How well do first-principles methods describe cubic perovskite CsCdBr3 (Pm-3m)?

Volume: calculated: GGA-PBE 35.46 Å³/atom; GGA-PBEsol 32.98 Å³/atom; r²SCAN 34.11 Å³/atom; PET-OMat-S+D3(BJ) (machine-learned potential) 34.08 Å³/atom; MS2 34.06 Å³/atom; PET-MAD-S 1.6 (machine-learned potential) 33.89 Å³/atom; SevenNet-l3i5 (machine-learned potential) 35.63 Å³/atom; PET-OMat-S (machine-learned potential) 35.53 Å³/atom; PW91 35.14 Å³/atom; DFT-LDA 31.95 Å³/atom; LAK 35.06 Å³/atom; PBE+D3 34.66 Å³/atom; SevenNet-0 (machine-learned potential) 35.44 Å³/atom; AM05 34.44 Å³/atom | expt.: 30.28 Å³/atom (diffraction)
Lattice constant a: calculated: GGA-PBEsol 5.484 Å; r²SCAN 5.545 Å | expt.: 5.33 Å (diffraction)